First-principles data

- KAg3ZrSe4 in P-43m: r2SCAN+D3(BJ) formation energy from the elements -0.81 eV/atom
- MnAl$_{4}$ in I4/m, No. 87: MACE-MPA-0 (machine-learned potential) formation energy from the elements -0.17 eV/atom; vs experiment: MnAl4 (P63/mmc): formation enthalpy -108.4 kJ/mol